DFT results

formula, space group, system, theory, remark, mean atomic volume [Å^3/atom], expt.
HfCoPdIn, P4/nmm, -, MACE-MPA-0 (machine-learned potential), -, 16.5, -
Mg2CdI6, C2/m, at a pressure of 2 GPa, HSE06+D3, -, 32.3, -
Lu2CoGa8, P4/mmm, -, MACE-MPA-0 (machine-learned potential), -, 17.6, -
Pt3Ni, P4/mmm, -, DFT (PBEsol), -, 14.0, -
C5H4N2Se2, P21/m, at 1.5 GPa, r2SCAN+D3(BJ), -, 11.0, -
CdHgZn2Te4, Amm2, Cm order with 46% unlike pairs, hybrid DFT (HSE06), -, 32.1, -
NaAu3ZrTe4, Imm2, -, DFT (r2SCAN), -, 30.8, -
Rb3OsS4, I4/mmm, -, MACE-MPA-0 (machine-learned potential), doubtful: it relaxed to a cell whose proportions differ from the given one's by over 8%, 32.7, -
Mo4IrRhCo2, P4/mmm, -, DFT-LDA, -, 13.3, -
ordered Zr0.5Ti0.5WC2, C2/m, -, PET-OMAD-S (machine-learned potential), -, 10.7, -
BaPt, P6_3/mmc, -, DFT (r2SCAN), -, 30.5, "volume 30.01 Å³/atom (293 K, diffraction)"
Hf2TiS4Se2, Cm, -0.5% biaxial strain in the (001) plane, MACE-MPA-0+D3(BJ) (machine-learned potential), -, 21.3, -
LuAg4, I4/m, -, r2SCAN+rVV10, -, 18.3, volume 18.50 Å³/atom (diffraction)
double perovskite Sr2AlTaO6, Fm-3m, +0.5% biaxial strain in the (110) plane, DFT (r2SCAN), -, 11.9, -
carbon dioxide, Pbcn, at a pressure of 1.5 GPa, DFT-LDA, -, 11.6, "CO2 (Pa-3) at ambient pressure: volume 14.82 Å³/atom (150 K, diffraction)"
gamma-TaNO, -, ε_biax = -1.6% in the (100) plane, hybrid DFT (HSE06), -, 13.2, unstrained TaNO (C2/m): volume 13.51 Å³/atom (diffraction)
Cs2Sn2STe2, C2/m, -, hybrid DFT (HSE06), -, 42.8, -
MoTiSe2Te2, P3m1, at a pressure of 1.5 GPa, r2SCAN+rVV10, -, 23.1, -
Ag12NiIn3, P4/mmm, -, DFT (r2SCAN), -, 17.7, -
La4Cu4O4SSe3, P4mm, +1.6% uniaxial strain along [110], DFT (PBEsol), -, 17.3, -
Co5Ru2, C2/m, -, DFT (PBEsol), -, 11.0, -
Ru2Ge, P63/mmc, -, PET-OMat-S (machine-learned potential), -, 14.2, -
Nb5Ta, P-62m, -, DFT (PBEsol), -, 18.0, -
MgLaAu2Zn2, C2/m, -, DFT (PBEsol), doubtful: it relaxed to a cell whose proportions differ from the given one's by over 8%, 19.9, -